formula	space group	system	lab value	theory	remark	calculated minimum direct band gap [eV]
CsCaH3	Pm-3m	+2% biaxial strain in the (111) plane	-	GGA-PBEsol	-	2.878
wurtzite AlSb	P6_3mc	(0001) in-plane biaxial strain of +1%	unstrained AlSb (cubic): smallest direct gap = 2.3 eV (4.2 K, at the Γ point)	GGA-PBE	-	0.795
InVO4	I-4m2	-	-	revTPSS	doubtful: the gap is so narrow that the bands may be crossed or inverted	0.912
beta-N4Si3	P6_3/m	-	N4Si3 (γ, spinel, Fd-3m): band gap = 5.05 eV (direct)	HSE06@PBE	-	6.038
Ga3In2N5	R3m	-	Ga3In2N5 (alloy, P63mc): band gap = 2.05 eV (film, optical transmission)	GGA-PBEsol	-	0.174
CaAl2S4	Fd-3m	-	CaAl2S4 (Fddd): optical gap = 4.83 eV (at 13 K, by optical absorption, on a single crystal)	LDA	-	2.481
F2HfI2	Cmmm	at 1 GPa	-	LDA	-	1.306
LaScO3	R-3c	-	LaScO3 (Pnma): band gap = 6.0 eV (onset of optical conductivity)	HSE06	-	5.815
GeO2	R32	-	GeO2 (rutile, P42/mnm): band gap = 4.68 eV (10 K, optical absorption)	HSE06@PBE	-	5.007
chalcopyrite CuGaSe2	-	(001) in-plane biaxial strain of +0.8%	unstrained CuGaSe2 (chalcopyrite, I-42d): band gap = 1.67 eV	GGA-PBEsol	doubtful: the gap is so narrow that the bands may be crossed or inverted	0.100
rhombohedral AlF3	-	-	band gap = 11.0 eV (approximate value)	HSE06	-	10.31
MgCdTe2	I-42d	-	-	GGA-PBE	-	1.609